Benchmark for Na2BeF4 (Pnma)

Density: calculated: r2SCAN+rVV10 2.71 g/cm³ | measured: 2.475 g/cm³ (orthorhombic S1_2); 2.47 g/cm³ (orthorhombic, 298 K)
Volume: calculated: r2SCAN+rVV10 11.46 Å³/atom | measured: 12.49 Å³/atom (diffraction)